Sb3AsO4F4 (space group P1) was studied in r2SCAN+D3(BJ)-ATM, where its volume equals 17.1 Å³/atom. LaS2 (space group C2/m) was studied in PET-OMAD-S (machine-learned potential), where its volume equals 25.2 Å³/atom. Measurements on LaS2 (Pnma) find a volume of 22.93 Å³/atom (diffraction).